DFT results

## ordered Ba0.5Sr0.5ZnSi (space group P-6m2, #187)
PET-OMAD-S (machine-learned potential) results
remark: without LO-TO splitting
top optical phonon: 291 cm-1

## Li2SrSe2 (space group P-3m1, #164)
MACE-MPA-0+D3(BJ) (machine-learned potential) results
remark: without LO-TO splitting
top optical phonon: 374 cm-1

## Ba2PbTe3 (space group P-3m1, #164)
GGA-PBEsol results
remark: without LO-TO splitting
top optical phonon: 126 cm-1

## RhAg3Cu4 (space group Pmm2, #25)
PET-OMat-S (machine-learned potential) results
remark: without LO-TO splitting
top optical phonon: 213 cm-1

## ScInAl2N4 (space group P3m1), -2% uniaxial strain along [0001]
GGA-PBEsol results
remark: without LO-TO splitting
top optical phonon: 789 cm-1

## Ag2CdSiSSe3 (space group Cm, #8)
GGA-PBEsol results
remark: without LO-TO splitting
top optical phonon: 463 cm-1

## TaCu2Al5 (space group I4/mmm, #139)
MACE-MPA-0 (machine-learned potential) results
remark: without LO-TO splitting
top optical phonon: 330 cm-1

## wurtzite zinc telluride (space group P63mc, #186)
LDA results
remark: without LO-TO splitting
top optical phonon: 195 cm-1
observed: ZnTe (zinc blende, F-43m): highest zone-centre phonon = 177 cm⁻¹ (single crystal, 300 K, off-resonance Raman)

## Nb3Ag2 (space group P63/mmc, #194)
GGA-PBEsol results
remark: without LO-TO splitting
top optical phonon: 245 cm-1

## LuCu2GeP (space group I4mm, #107)
PET-OMat-S (machine-learned potential) results
remark: without LO-TO splitting
top optical phonon: 346 cm-1

## Bi2LaGaO6 (space group R3)
MACE-MPA-0+D3(BJ) (machine-learned potential) results
remark: without LO-TO splitting
top optical phonon: 571 cm-1

## C4H10N2O4 (space group P212121)
PET-MAD-S 1.6+D3(BJ) (machine-learned potential) results
remark: without LO-TO splitting
top optical phonon: 3580 cm-1

## Ti3Pt3GeSi2 (space group Imm2, #44)
SevenNet-0 (machine-learned potential) results
remark: without LO-TO splitting
top optical phonon: 289 cm-1

## In2SnC (space group P63/mmc, #194)
HSE06 results
remark: without LO-TO splitting
top optical phonon: 398 cm-1

## UPdZn4 (space group F-43m, #216)
SevenNet-l3i5 (machine-learned potential) results
remark: without LO-TO splitting
top optical phonon: 276 cm-1

## C4H5N3O2 (space group P1, #1)
r2SCAN+D3(BJ) results
remark: without LO-TO splitting
top optical phonon: 3240 cm-1